Simulation summary

Calculations on the half-Heusler HfRhAs(110) surface (film thickness 10.6 Å) with r²SCAN yield a surface energy of 1.9 J/m2. With HSE, we obtain for the monoclinic Sc3Au2Ga4(001) surface [C2/m, monoclinic] (film thickness 21.9 Å) a work function of 4.1 eV. Experimentally, TiZn3 (Pm-3m) has a volume of 15.20 Å³/atom (diffraction). With vdW-DF-C09, we obtain for hexagonal TiZn3 [P63/mmc, hexagonal] a volume of 14 Å³/atom. Calculations on the orthorhombic UMoC2(001) surface [Pnma, orthorhombic] (film thickness 11.0 Å) with rVV10 (remark: doubtful: it includes the strain energy of another functional's geometry) yield a surface energy of 3.2 J/m2. With MS-B86bl, we obtain for a Hf-on-Sc substitution (HfSc) in tetragonal ScAlGe [P4/nmm, tetragonal] (substituted fraction x = 1/8) (remark: doubtful: it includes the strain energy of another functional's geometry) a substitution energy of 0.2 eV. Calculations on the tetragonal MgZr2Sn(100) surface [I4/mmm, tetragonal] (film thickness 6.5 Å) with r2SCAN+D3(BJ)-ATM+SOC yield a work function of 3.8 eV. With r²SCAN, we obtain for the tetragonal CaLa4Zn5(110) surface [P4/mmm, tetragonal] (film thickness 7.8 Å) a mean distance to the nearest neighbour of 3.135 Å, a distance between the film's outermost nuclei of 5.216 Å and a shortest distance between two atoms of 3.059 Å. Calculations on a sheet of Mo3S5Te with r²SCAN yield a calculated widest gap near the Fermi level of 1.534 eV and a calculated gap between filled and empty levels of 1.534 eV. With GGA-PBEsol, we obtain for Mg2ZrRh [P4mm] a lowest optical phonon at the zone centre (negative if imaginary) of 127.0 cm⁻¹. With SevenNet-0 (machine-learned potential), we obtain for Sc3Hf5N8 [R-3m] a shear modulus (Hill average) of 100.6 GPa, a Young's modulus (Hill average) of 265.0 GPa, an elastic constant C11 of 374.2 GPa, an elastic constant C12 of 172.0 GPa, an elastic constant C13 of 184.5 GPa and an elastic constant C33 of 345.0 GPa. With GGA-PBEsol, we obtain for cubic Sn3C5 [P-43m, cubic] a calculated band gap of 0.0 eV. With r²SCAN, we obtain for tetragonal Ca2Cu3InSn4 [P-4m2, tetragonal] a density of states within about 0.4 eV of the Fermi level of 0.246 states/eV per atom. Calculations on tetragonal YNi4As2 [P42/mnm, tetragonal] with r²SCAN yield a volume of 14 Å³/atom. Calculations on a Re-on-Ti substitution (ReTi) in NiAs-type TiSe (substituted fraction x = 1/18) with rev-vdW-DF2 (remark: doubtful: it includes the strain energy of another functional's geometry) yield a substitution energy of 3.8 eV. Calculations on a Te-on-As substitution (TeAs) (site 1 of 3) in tetragonal Ga4AlAs5 [I-4m2, tetragonal] (substituted fraction x = 1/15) with GGA-PBEsol yield a substitution energy of 1.1 eV. With HSE06+D3(BJ), we obtain for a neutral V-on-S antisite (site 6 of 6) in Mo3VS6Se2 [P3m1] (36-atom cell, from the pure elements) (remark: doubtful: it includes the strain energy of another functional's geometry) a defect formation energy of 3.5 eV.